Computed values

Compound, Symmetry, Case, Method, Remark, Calculated minimum direct energy gap [eV], measured
HgI₂, "Cmc2₁, orthorhombic", at a pressure of 1 GPa, DD-PBE0, -, 3.260, HgI2 (P42/nmc) at ambient pressure: band gap 2.13 eV (300 K)
V₂MgO₆, "C2/m, monoclinic", -, vdW-DF3-opt2, "doubtful: the cells may differ in a second way, such as a distortion that only some of them made, so their differences needn't come from the stated change", 2.736, -
K2NiF4-type MgRb₂F₄, -, -, PBE0, -, 9.372, -
Zn₃MgSe₂Te₂, "P3m1, trigonal", at a pressure of 8 GPa, r2SCANh+SOC, -, 1.832, -
wurtzite CdSe, P63mc, -1% uniaxial strain along [1-100], GW (G0W0 from PBEsol), -, 1.191, "unstrained CdSe (hexagonal, P63mc): band gap 1.8 eV"
alpha-TeO2, P41212, -1% biaxial strain in the (110) plane, HSE, -, 4.184, "unstrained TeO2 (alpha-TeO2 (paratellurite), P41212): smallest direct gap 3.79 eV (powder, diffuse reflectance spectroscopy)"
PtHf₂Se₃Te₃, "Cm, monoclinic", -, rVV10, -, 0.346, -
GaBP2, R3m, -1.5% uniaxial strain along [1-100], HSE06+D3(BJ), -, 2.078, -